1. tetragonal NbTiSb (space group P4/nmm, tetragonal): HSE calculated band gap 0.00 eV
2. orthorhombic elemental silicon (Si) (space group Cmcm, orthorhombic): HSE calculated band gap 0.00 eV; vs expt.: Si (cubic, Fd-3m): band gap 1.12 eV (298 K)
3. tetragonal KNa2VSe4 (space group I-42m, tetragonal): HSE calculated band gap 1.92 eV
4. rhombohedral GaAl3N4 (space group R3m, rhombohedral): evGW@r²SCAN calculated band gap 4.60 eV; vs expt.: Al0.75Ga0.25N (alloy, wurtzite, P63mc): band gap 5.25 eV (film, 300 K, deep-UV photoluminescence)